DFT results

Crystal; Space group; System; expt.; Theory; Remark; Result
stannite CuZn₂InS₄; -; -; -; r²SCAN; -; volume 20 Å³ per atom
Na2GeBr2Cl2; Cmmm; +1% uniaxial strain along [010]; -; HSE; -; calculated band gap 3.7 eV
B19 WIr; Pmma, no. 51; -1.5% biaxial strain in the (010) plane; unstrained WIr (Pmma): volume 14.78 Å³/atom (diffraction); HSE; -; volume 14 Å³ per atom
Cu₂ZnICl₃; Cm, no. 8; -; -; r²SCAN; -; "mean distance from I to its 3 nearest neighbours 2.568 Å; mean distance from Cl to its 3 nearest neighbours 2.330 Å"
ordered Ga₀.₇₅Al₀.₂₅Sb₀.₂₅As₀.₇₅; P3m1, no. 156; -; -; optB88-vdW; -; "shear modulus (Hill average) 34.90 GPa; Young's modulus (Hill average) 86.56 GPa; elastic constant C11 106.1 GPa; elastic constant C12 36.92 GPa; elastic constant C13 22.04 GPa; elastic constant C33 125.3 GPa"
MoAu₅; Cmmm, no. 65; -; -; BLYP; not the ground state; net magnetic moment 0.3 μB per atom
TiCr₂; Fd3̄m, no. 227; +3.38% shear strain between [001] and [110]; -; HSE12; -; lowest optical phonon at the zone centre (negative if imaginary) 245.1 cm⁻¹
Hf₃MoCN₃; Pm3̄m, no. 221; -; -; GGA-PBEsol; -; formation energy -1.3 eV per atom
CoSn₄; Ccce, no. 68; -; -; LDA; -; density of states within about 0.2 eV of the Fermi level 0.412 states/eV per atom
NbMoCo₂; Cmmm, no. 65; -; -; r²SCAN; -; "density of states within about 0.2 eV of the Fermi level 0.899 states/eV per atom; mean Fermi velocity 4.363 10⁵ m/s; Drude plasma energy (mean over directions) 6.789 eV; resistivity times mean free path, ρλ (mean over directions) 5.764 10⁻¹⁶ Ω m²"
TlSbBr6; C2/m; -; -; PET-MAD-S 1.6 (machine-learned potential); doubtful: it relaxed to a cell whose proportions differ from the given one's by over 8%; "shear modulus (Hill average) 3.64 GPa; Young's modulus (Hill average) 9.62 GPa; Poisson's ratio (Hill average) 0.320; longitudinal speed of sound in a polycrystal 1.745 km/s; transverse speed of sound in a polycrystal 0.898 km/s; elastic Debye temperature 89.85 K"
Mg₆S₅; C2/m, no. 12; -; -; r²SCAN; -; "lowest optical phonon at the zone centre (negative if imaginary) 109.7 cm⁻¹; mean lattice thermal conductivity at 300 K 4.279 W/(m K); mean lattice thermal conductivity at 300 K with a single isotope of each element 4.315 W/(m K)"
LaY₂LuO₆; P3m1, no. 156; -; -; GGA-PBEsol; doubtful; mean electron effective mass 1.56 electron masses
ordered InP₀.₅As₀.₂₅Sb₀.₂₅; P4̄2m, no. 111; -; -; PET-OMAD-S (machine-learned potential); -; bulk modulus 54 GPa
Co₂AlSi₂; P3̄m1, no. 164; +1.5% biaxial strain in the (10-10) plane, other dimensions held; -; r²SCAN; -; "mean distance to the nearest neighbour 2.298 Å; shortest distance from Si to its first shell of neighbours 2.278 Å; longest distance from Si to its first shell of neighbours 2.791 Å"
Ta3In; P4/mmm; +2.4% biaxial strain in the (100) plane; -; mBEEF; -; volume 19 Å³ per atom
2H-aluminium nitride; -; -1% uniaxial strain along [0001]; AlN (F-43m): highest zone-centre phonon 646 cm⁻¹ (film, infrared spectroscopic ellipsometry); GGA-PBEsol; without LO-TO splitting; highest zone-center phonon frequency 719 cm⁻¹
SrLi₂SiSSe₃; Cm, no. 8; -; -; evGW@r2SCAN; -; calculated band gap 4.1 eV
MgZn₂Sc₂O₆; R3m, no. 160; -; -; GGA-PBEsol; -; bulk modulus 149 GPa
AgZnVO₄; I4̄, no. 82; +0.8% biaxial strain in the (100) plane; -; r2SCAN+rVV10; -; "energy relative to the unstrained cell 0.366 meV/atom; mean in-plane stress, positive in tension 0.489 GPa"
La5YAu4In2; I4mm; -; -; GGA-PBEsol; -; "shear modulus (Hill average) 18.70 GPa; Young's modulus (Hill average) 51.42 GPa; elastic constant C11 103.5 GPa; elastic constant C12 41.99 GPa; elastic constant C13 60.64 GPa; elastic constant C33 81.50 GPa"
NbSiAs; P4/nmm; -3% biaxial strain in the (110) plane, other dimensions held; -; HSE03; -; "density of states within about 0.2 eV of the Fermi level 0.171 states/eV per atom; energy relative to the unstrained cell 44.07 meV/atom; mean in-plane stress, positive in tension -15.99 GPa"
FrRbAg₂Te₂; P3̄m1, no. 164; at 1.5 GPa; -; AM05; without LO-TO splitting; highest zone-center phonon frequency 147 cm⁻¹
SrCuIn₂Ge; I4mm, no. 107; -; -; PET-MAD-S 1.6 (machine-learned potential); -; lowest optical phonon at the zone centre (negative if imaginary) 82.60 cm⁻¹
CsCl-type iron monoaluminide; -; -; -; HSE; without LO-TO splitting; highest zone-center phonon frequency 336 cm⁻¹
LaAuZn₃; I4mm, no. 107; -; -; PET-OMAD-S (machine-learned potential); without LO-TO splitting; highest zone-center phonon frequency 187 cm⁻¹
Ta₂ZrC₂Si; I4mm, no. 107; -; -; r²SCAN; -; formation energy -0.4 eV per atom
Sn₂O; P3̄m1, no. 164; -; -; HSE; without LO-TO splitting; highest zone-center phonon frequency 161 cm⁻¹
In4Al4NAs7; R3m; at 3 GPa; -; r²SCAN; without LO-TO splitting; highest zone-center phonon frequency 722 cm⁻¹
TiNbMoGa; P4mm, no. 99; -; -; PET-OMat-S (machine-learned potential); -; volume 16 Å³ per atom
AgCNS; C2/c; -; formation enthalpy 88 kJ/mol (298 K); SevenNet-l3i5+D3(BJ) (machine-learned potential); -; formation energy 0.2 eV per atom
CaGeSe₂; R3̄m, no. 166; -; -; GGA-PBEsol; doubtful; static dielectric constant 49